DFT-r2SCAN predicts that YMg7Cu5 [Imm2] has a hyperbolic spectral bandwidth Δ(ħω) of 0.00 eV and a mean ε2 over 800–2500 nm (interband only, no Drude term) of 55.
DFT-r2SCAN predicts that tetragonal TiSiAs [No. 129] has an intraband plasma frequency of 4.55 eV, a r.m.s. Fermi speed of 5.92 ×10⁵ m/s, a ρ0λ product of 14.8 ×10⁻¹⁶ Ω m², a smallest intraband plasma frequency of 2.44 eV, a largest principal plasma frequency of 5.30 eV and a ρ × λ (best axis) of 11.1 ×10⁻¹⁶ Ω m².
r2SCAN+rVV10 predicts that monoclinic SbOF [No. 14] has an average Bader charge of Sb of 2.09 e, an average Bader charge of O of -1.29 e and an average Bader charge of F of -0.80 e.
DFT-r2SCAN gives orthorhombic Mg₅Pd₆In [No. 71] a density of states at the Fermi energy of 0.37 per eV per atom.
r2SCAN+U predicts that monoclinic Bi₂NiMnO₆ [No. 15] has a shear modulus G of 71.1 GPa, a Young's modulus E of 182 GPa, a Poisson's coefficient ν of 0.28, a density of 8.87 g cm⁻³, a bulk modulus (K) of 135 GPa and a Ranganathan–Ostoja-Starzewski anisotropy index of 0.10.
r2SCAN+rVV10 gives monoclinic Na₂Ag₂CaBr₆ [No. 12] an electric field gradient (EFG) Vzz at sodium nuclei of 0.24 ×10²¹ V/m², a ηQ(Na) of 0.23, a Na quadrupolar coupling constant CQ (absolute value) of 0.599 MHz, a maximum sodium nuclear quadrupole resonance (NQR) frequency of 0.302 MHz, an electric field gradient (EFG) Vzz at silver nuclei of -1.91 ×10²¹ V/m² and a ηQ(Ag) of 0.42.
DFT-r2SCAN gives Ti3Pt4Si4 [Immm] an average Bader charge of Ti of 1.44 e, an average Bader charge of Pt of -1.66 e and an average Bader charge of Si of 0.58 e.
DFT-r2SCAN predicts that trigonal Ca₂Zn₆Ga [No. 164] has a Zn 3d electron count per atom (filled states) of 10, a DOS-weighted average of E − EF over occupied Zn 3d states of -7.56 eV, a Ga 4s electron count per atom (filled states) of 1.6, a DOS-weighted average of E − EF over occupied Ga 4s states of -6.41 eV, a Ga 4p electron count per atom (filled states) of 3.7 and a DOS-weighted average of E − EF over occupied Ga 4p states of -2.52 eV.
DFT-r2SCAN gives tetragonal Ca₂YIn₃ [No. 123] an enthalpy of formation of -0.6 eV/atom.
DFT-HSE06 gives monoclinic AlSe₂ [No. 12] a computed direct band gap of 1.81 eV and a computed band gap including spin-orbit coupling of 1.69 eV.
DFT-r2SCAN gives tetragonal MoRh₆Pd [No. 123] an unscreened Drude plasma energy of 5.90 eV, a smallest principal Drude plasma energy ħω_p of 5.15 eV, an energy of the lowest plasmon mode of 9.21 eV, a quasi-static Q_LSPR (−ε1/ε2) at 633 nm of 0.60, a solar absorptance αs (opaque) of 23 % and a visible light transmission (VLT) through a 10 nm film of 9 %.
DFT-r2SCAN predicts that tetragonal LaZn₂Ga₂ [No. 139] has a 11 component of the elastic stiffness tensor in Voigt notation of 129 GPa, a 12 component of the elastic stiffness tensor in Voigt notation of 38.1 GPa, a 13 component of the elastic stiffness tensor in Voigt notation of 62.6 GPa, a 33 component of the elastic stiffness tensor in Voigt notation of 124 GPa, a 44 component of the elastic stiffness tensor in Voigt notation of 55.3 GPa and a 66 component of the elastic stiffness tensor in Voigt notation of 47.0 GPa.
DFT-r2SCAN predicts that orthorhombic CaCu₃In₂ [No. 63] has an intraband plasma frequency of 4.66 eV, a r.m.s. Fermi speed of 6.36 ×10⁵ m/s, a ρ0λ product of 15.9 ×10⁻¹⁶ Ω m², a smallest intraband plasma frequency of 4.22 eV, a largest principal plasma frequency of 5.08 eV and a ρ × λ (best axis) of 14.0 ×10⁻¹⁶ Ω m².
r2SCAN+rVV10 shifted to the HSE06 gap gives monoclinic Na₂LaAcSe₄ [No. 10] a refractive index along a* (λ = 589 nm) of 2.38, an index of refraction for b-polarized light (589 nm) of 2.52 and a real part of the refractive index for E ∥ c at 589 nm of 2.52.
DFT-r2SCAN predicts that monoclinic RhPdAl₄ [No. 12] has an electric field gradient (EFG) Vzz at rhodium nuclei of 0.37 ×10²¹ V/m², a ηQ(Rh) of 0.30, an electric field gradient (EFG) Vzz at palladium nuclei of 3.59 ×10²¹ V/m², a ηQ(Pd) of 0.91, a Pd quadrupolar coupling constant CQ (absolute value) of 57.4 MHz and a maximum palladium nuclear quadrupole resonance (NQR) frequency of 15.4 MHz.
r2SCAN+rVV10 gives triclinic Sc(OH)Br₂·5H₂O [No. 2] a cell volume per atom of 11 Å³/atom. Measurements on it find a volume of 11.71 Å³/atom (293 K, diffraction).